crystal & symmetry & functional & PBEsol Reuss bulk modulus KR at 300 K [GPa] & experimental value \\
\hline
Hf₂SnC MAX phase & - & PBEsol, Reuss's bound at 300 K & 143.8 & bulk modulus = 169 GPa (MAX phase) \\
scheelite-type BaMoO₄ & #88 & PBEsol, Reuss's bound at 300 K & 59.2 & bulk modulus = 56 GPa (scheelite, high-pressure synchrotron powder X-ray diffraction) \\